Calculated properties

We ran GGA-PBEsol on Zn4S2SeTe in I-42m and found that its average volume per atom is 22 Å^3/atom.
We ran PET-OMAD-S (machine-learned potential) on CaC2 in I4/mmm, no. 139 (6 GPa) and found that its average volume per atom is 14 Å^3/atom. When CaC2 (P-1) at ambient pressure is measured, the volume is 16.32 Å³/atom (diffraction).
When LaYRh2In4 in C2/m (at 1.5 GPa) is calculated with r²SCAN, the average volume per atom is 22 Å^3/atom.
When MgPt2Al in P4/mmm (+0.5% uniaxial strain along [001]) is calculated with GGA-PBEsol, the average volume per atom is 15 Å^3/atom.
We ran HSE on Ga2SeTe2 in Imm2, no. 44 (+0.75% uniaxial strain parallel to [100]) and found that its average volume per atom is 30 Å^3/atom.
We ran r2SCAN+D3(BJ) on C16H6Cl2N4 in P21/c, no. 14 (1.5 GPa) and found that its average volume per atom is 10 Å^3/atom. In experiments on C16H6Cl2N4 (P21/c) at ambient pressure, the volume is 11.69 Å³/atom (296 K, diffraction).
When YMnCoGe2 in I-4m2 is calculated with PET-OMat-S (machine-learned potential), the average volume per atom is 17 Å^3/atom.
When Zr2VCo2Cu in P-1, no. 2 is calculated with PET-OMat-S (machine-learned potential), the average volume per atom is 15 Å^3/atom.
We ran PET-OMat-S+D3(BJ) (machine-learned potential) on MgCdZn4Se6 in P3m1, no. 156 and found that its average volume per atom is 24 Å^3/atom.
We ran LDA on infinite-layer SrCuO2 (-3.6% (100) biaxial strain) and found that its average volume per atom is 12 Å^3/atom.
When Tl2AgSb in Amm2, no. 38 (1 GPa) is calculated with SevenNet-l3i5 (machine-learned potential), the average volume per atom is 29 Å^3/atom.
We ran GGA-PBEsol on Y3TaO7 in Cmcm, no. 63 (-3% (010) biaxial strain) and found that its average volume per atom is 12 Å^3/atom. When unstrained Y3TaO7 (C2221) is measured, the volume is 13.17 Å³/atom (diffraction).
We ran r2SCAN+rVV10 on C5H4F2OS2 in C2/c (+1.5% biaxial strain in the (100) plane) and found that its average volume per atom is 13 Å^3/atom.
We ran GGA-PBEsol on CsVCl3 in P63/mmc, no. 194 (+0.5% (0001) biaxial strain) (remark: doubtful: the run may have ended in a false, metastable or unconverged electronic or spin state) and found that its average volume per atom is 26 Å^3/atom. As measured, unstrained CsVCl3 (P63/mmc) has a volume of 26.79 Å³/atom (diffraction).
We ran MACE-MPA-0 (machine-learned potential) on V2MoZrN4 in P-6m2 and found that its average volume per atom is 10 Å^3/atom.
When BaGa2PbO6 in R-3, no. 148 is calculated with r²SCAN, the average volume per atom is 16 Å^3/atom.
We ran r2SCAN+D3(BJ) on Hf2NbSe2Te4 in P3m1, no. 156 (+4.5% (0001) biaxial strain) and found that its average volume per atom is 29 Å^3/atom.
We ran MACE-MPA-0 (machine-learned potential) on VCu3 in Pmmn, no. 59 and found that its average volume per atom is 13 Å^3/atom.
When Rb4K8SbAsBi2 in Imm2, no. 44 (4 GPa) is calculated with MACE-MPA-0 (machine-learned potential), the average volume per atom is 36 Å^3/atom.
When ThCuPO in P4/nmm, no. 129 is calculated with MACE-MPA-0 (machine-learned potential), the average volume per atom is 16 Å^3/atom.
We ran GGA-PBEsol on Mg2ZrTiO6 in R3, no. 146 (-2.4% (11-20) biaxial strain) and found that its average volume per atom is 10 Å^3/atom.
When TiCrP in P-62m, no. 189 (+2.4% (0001) biaxial strain) is calculated with r²SCAN, the average volume per atom is 13 Å^3/atom. Experiment gives unstrained TiCrP (P-62m) a volume of 12.96 Å³/atom (diffraction).
When Rb2Hg3Sn2S8 in P-1, no. 2 is calculated with GGA-PBEsol, the average volume per atom is 28 Å^3/atom.
We ran r²SCAN on Ni2InBi in P4mm, no. 99 and found that its average volume per atom is 18 Å^3/atom.
We ran GGA-PBEsol on In7GaP2As6 in Pmm2 (+1% biaxial strain in the (001) plane) and found that its average volume per atom is 27 Å^3/atom.
We ran HSE on BiHfZr2N4 in P2/m, no. 10 and found that its average volume per atom is 13 Å^3/atom.
We ran EAM (force field) on TiCo6Al6 in Immm, no. 71 (+2% (001) biaxial strain) (remark: doubtful: it relaxed to a cell whose proportions differ from the given one's by over 8%) and found that its average volume per atom is 15 Å^3/atom.
When Ne in Im-3m, no. 229 is calculated with HSE06+D3 (remark: doubtful: two programs disagree under rVV10), the average volume per atom is 18 Å^3/atom.
When YScInN3 in Imm2, no. 44 is calculated with GGA-PBEsol, the average volume per atom is 13 Å^3/atom.
We ran GGA-PBEsol on Ca2Au5Al2 in P4/mmm, no. 123 and found that its average volume per atom is 20 Å^3/atom.
When Ga2Al4P3Sb3 in P-4m2 is calculated with r²SCAN, the average volume per atom is 25 Å^3/atom.
When CaNb2In4 in I4/mmm, no. 139 is calculated with rev-vdW-DF2, the average volume per atom is 23 Å^3/atom.